DFT results

Within r2SCAN+D4, rhombohedral CsGeBr3 [R3m, #160] is found to have a formation energy per atom of -1.23 eV atom⁻¹.
beta-PbF2 was studied in BEEF-vdW, where its νTO(Γ) equals 91.2 cm^-1. When it is measured, the zone-centre TO phonon is 102 cm⁻¹ (fluorite, infrared-active F1u mode).
Within BLYP, Er [P63/mmc] (remark: 4f moments left out) is found to have a μ_spin(Er) of 0.00 μB. When Er (P63/mmc) is measured, the ordered moment is 9 μB (hcp, for Er, neutron diffraction).
Within PBE0, marcasite-type OsSb2 is found to have a lattice parameter a of 5.940 angstrom, a lattice parameter b of 6.692 angstrom and a unit-cell parameter c of 3.207 angstrom. As measured, it has a = 5.938, b = 6.696, c = 3.204 Å (298 K, diffraction, on the paper's own axes).
CsSbS2 [P21/c] (on the r2SCAN+rVV10 structure) was studied in G0W0@PBE, where its theoretical minimum direct band gap equals 3.11 eV.
Within LAK, zinc-blende InSb is found to have a lattice parameter a of 6.712 angstrom. Experimentally, InSb (F-43m) has a = 6.479 Å (298 K).
Within hybrid DFT (HSE06), orthorhombic In4Ba5Te4S7 [Imm2, #44] is found to have a formation energy per atom of -1.49 eV atom⁻¹.
Within r2SCAN0, monoclinic W2YbKO8 [C2/c, #15] is found to have a μ_spin(Yb) of 1.00 μB.
C15 NbCr2 [Fd-3m] was studied in DFT (LDA), where its C33 equals 330 GPa, its C44 equals 63.6 GPa and its C66 equals 63.6 GPa.
Within vdW-DF-cx, alpha-Ca is found to have a cell volume per atom of 40.9 Å3/atom. When Ca (Fm-3m) is measured, the volume is 43.63 Å³/atom (299 K, diffraction).
triclinic NaCaB5O6(OH)6·5H2O [P-1, #2] was studied in vdW-DF2, where its lattice parameter a equals 6.760 angstrom, its lattice parameter b equals 8.884 angstrom, its unit-cell parameter c equals 13.052 angstrom, its lattice angle α equals 105.28 deg, its β equals 90.61 deg and its γ equals 108.67 deg.
CeVO4 [I41/amd] was studied in r2SCAN+D4, where its lattice parameter a equals 7.353 angstrom and its unit-cell parameter c equals 6.485 angstrom. Measurements on it find a = 7.399, c = 6.496 Å (300 K, powder XRD).
Within r2SCAN0, LiNiPO4 [Pnma] is found to have a cell volume per atom of 9.6 Å3/atom. In experiments on it, the volume is 9.81 Å³/atom (diffraction).
Within vdW-DF-cx, C-type Y2O3 is found to have a longitudinal acoustic velocity (vL) of 6.83 km/s, a shear sound velocity of 3.63 km/s and a characteristic Debye temperature Θ of 491 K. When it is measured, the longitudinal speed of sound is 6.66 km/s (cubic, polycrystal, 298 K, resonance), the transverse speed of sound is 3.67 km/s (polycrystal, 99.99% dense, ultrasonic pulse-echo) and the Debye temperature is 451 K.
tetragonal Fe2Ge3 [P-4c2, #116] was studied in hybrid DFT (HSE06), where its theoretical electronic band gap equals 0.00 eV.
orthorhombic ZnSb [Pbca] was studied in r2SCAN+D3, where its bulk elastic modulus equals 59 GPa. Experimentally, it has a bulk modulus of 54.8 GPa (roughly, at 300 K, from ultrasonic elastic constants).
Within hybrid DFT (HSE06), LaPd2As2 [I4/mmm] is found to have a formation energy per atom of -1.09 eV atom⁻¹.
LiFePO4 [Pnma] was studied in revPBE (remark: of the electrons alone, at long wavelengths), where its n equals 1.90 and its birefringence Δn equals 0.0969. In the lab, LiFePO4 (Pnma) shows a refractive index of 1.7 (triphylite, at 589 nm, middle principal value) and a size of the birefringence of 0.008 (triphylite).
Er-211 (CuEr2BaO5) was studied in BLYP (remark: 4f moments left out), where its μ_spin(Cu) equals 0.53 μB.
half-Heusler TiCoSb [F-43m] was studied in HSE06+D3, where its characteristic Debye temperature Θ equals 462 K. Measurements on it find a Debye temperature of 416 K (polycrystal, from elastic constants, from speeds of sound).
Within LAK, Rb3Nb2AsSe11 [Cc] is found to have a lattice parameter a of 15.461 angstrom, a lattice parameter b of 13.585 angstrom, a unit-cell parameter c of 10.262 angstrom and a β of 100.25 deg.
orthorhombic MnBaF4 [Cmc21, #36] was studied in revTPSS, where its polycrystalline shear modulus G equals 21.4 GPa, its polycrystalline elastic modulus E equals 56.6 GPa, its aggregate Poisson's ratio equals 0.322, its C11 equals 129 GPa, its C12 equals 36.7 GPa and its C13 equals 54.9 GPa.
Sr2YTaO6 [P21/c] was studied in revPBE, where its theoretical minimum direct band gap equals 3.92 eV. As measured, it has a band gap of 4.7 eV (powder, diffuse reflectance).
Within optB88-vdW, C15 Al2Ca is found to have a polycrystalline shear modulus G of 40.0 GPa, a polycrystalline elastic modulus E of 97.3 GPa, an aggregate Poisson's ratio of 0.217, a C11 of 112 GPa, a C12 of 29.7 GPa and a C13 of 29.7 GPa. Measurements on Al2Ca (Fd-3m) find a Young's modulus of 85.5 GPa (nanoindentation) and a C11 of 97 GPa.